Simulation summary

When Pd7Cd [Fm-3m] is calculated with r2SCAN, the atomic volume is 15.4 Å³ per atom.
When K2Ag2ZrS4 [C222] is calculated with r2SCAN, the atomic volume is 26.6 Å³ per atom.
We ran PET-MAD-S 1.6 (machine-learned potential) on ordered Hf0.5Ti0.5GeO4 [I-4] and found that its atomic volume is 9.9 Å³ per atom.
When VRh [Pm-3m] is calculated with r2SCAN, the atomic volume is 13.9 Å³ per atom. When VRh (P4/mmm) is measured, the volume is 13.58 Å³/atom (diffraction).
When IrRh5Ni3 [P31m] is calculated with r2SCAN, the atomic volume is 12.9 Å³ per atom.
We ran r²SCAN+rVV10 on PbSTe [P6_3mc] and found that its atomic volume is 27.4 Å³ per atom.
We ran rVV10 on WO2Cl2 [Pmc2_1] (-1% biaxial strain in the (100) plane) and found that its atomic volume is 23.6 Å³ per atom.
We ran HSE06 on Na2YInI6 [R3] and found that its atomic volume is 42.1 Å³ per atom.
When NbVS5 [Pnma] is calculated with PBEsol, the atomic volume is 30.2 Å³ per atom.
We ran r2SCAN on rock-salt YN [Fm-3m] and found that its atomic volume is 14.7 Å³ per atom. Measurements on YN (Fm-3m) find a volume of 14.65 Å³/atom (diffraction).
When Zn2SiO4 [I-42m] (+1% uniaxial strain along [001]) is calculated with LDA+U, the atomic volume is 11.1 Å³ per atom. When unstrained Zn2SiO4 (R-3) is measured, the volume is 12.52 Å³/atom (diffraction).
When MoPt3Al2 [P4/mmm] is calculated with HSE06, the atomic volume is 14.5 Å³ per atom.
When SrClBr [P4/nmm] is calculated with r2SCAN, the atomic volume is 31.2 Å³ per atom.
We ran HSE06 on HfRu2Sb2 [I4/mmm] and found that its atomic volume is 19.5 Å³ per atom.
When MgCu2-type BaPd2 is calculated with LDA, the atomic volume is 19.9 Å³ per atom.
When ScVF6 [Fm-3m] is calculated with OFR2, the atomic volume is 15.2 Å³ per atom.